DFT results

When B4 Mg1 (Pnma, #62) is calculated with r2SCAN+D4, the average volume per atom is 9 Å³ per atom. Experimentally, it has a volume of 9.04 Å³/atom (diffraction). We ran BEEF-vdW on Cu2MnIn (Fm-3m) and found that its average volume per atom is 15 Å³ per atom. Experimentally, Cu2MnIn (Fm-3m) has a volume of 14.80 Å³/atom (diffraction). We ran RPBE on rock-salt YN (Fm-3m) and found that its average volume per atom is 15 Å³ per atom. Measurements on it find a volume of 14.65 Å³/atom (diffraction). We ran r2SCAN0 on anatase TiO2 and found that its average volume per atom is 11 Å³ per atom. As measured, it has a volume of 12.01 Å³/atom (diffraction). When hexagonal LaBr3 is calculated with DFT-HSE06, the average volume per atom is 32 Å³ per atom. Experiment gives LaBr3 (P63/m) a volume of 30.98 Å³/atom (diffraction). When C15 NbCr2 (Fd-3m) is calculated with vdW-DF-cx, the average volume per atom is 14 Å³ per atom. In experiments on it, the volume is 14.13 Å³/atom (diffraction). When Ba2 In1 Sm1 Te5 (Cmc2_1, #36) is calculated with LAK, the average volume per atom is 40 Å³ per atom. In experiments on Ba2 In1 Sm1 Te5 (Cmc21), the volume is 35.76 Å³/atom (153 K, diffraction). We ran DFT-r2SCAN on Mg1 O1 (Fm-3m, #225) and found that its average volume per atom is 9 Å³ per atom. Experimentally, it has a volume of 9.34 Å³/atom (diffraction).